Computed values

r²SCAN+U gives Al3H3Mn2O14Si3 (P2_1/m) a volume of 9.1 Å³/atom. Experimentally, Al3H3Mn2O14Si3 (P21/m) has a volume of 9.33 Å³/atom (diffraction).
OFR2 gives B2 BrTl a bulk modulus of 27 GPa. In the lab, it shows a bulk modulus of 22.4 GPa.
PBEsol predicts that C15 Fe2Lu (Fd-3m) has a net moment of 0.93 μB/atom. In experiments on it, the saturation moment per atom is 0.99 μB (4.2 K, saturation magnetization).
PBE gives C2CeNi (Amm2) (remark: in its own antiferromagnetic order) a net moment of 0.00 μB/atom.
r²SCAN+D3 predicts that wüstite (FeO) has an energy of formation of -1.27 eV/atom. When it is measured, the formation enthalpy is -272 kJ/mol (powder, tabulated thermochemical value).
AM05 predicts that InKSe2 (C2/c) has a computed band gap of 1.58 eV. Experimentally, InKSe2 (C2/c) has an optical gap of 2.71 eV (at an unstated temperature, from a Tauc plot of absorption, on a film).
r²SCAN+D3, Reuss's bound, as under hydrostatic pressure predicts that monoclinic ZrO2 (P21/c) has a bulk modulus of 154 GPa. When ZrO2 (P21/c) is measured, the bulk modulus is 210 GPa (ZrO2 type, 7-coordinated).
vdW-DF3-opt2 gives FeB-type HfSi (Pnma) a volume of 16.9 Å³/atom. As measured, it has a volume of 16.97 Å³/atom (diffraction).
vdW-DF3-opt2 predicts that 3C-SiC (F-43m) has a volume of 10.4 Å³/atom. As measured, SiC (F-43m) has a volume of 10.35 Å³/atom (diffraction).
PBE0 predicts that La3Si2 (P4/mbm) has a volume of 28.2 Å³/atom.
HSE06+D3 gives GdH2NO5 (P2_1) an energy of formation of -1.57 eV/atom.
B3LYP gives Ni3Sn-type Al3La (P6_3/mmc) a lattice constant a of 6.731 Å and a lattice constant c of 4.725 Å. Experimentally, it has a = 6.667, c = 4.616 Å (Ni3Sn type, X-ray powder diffraction).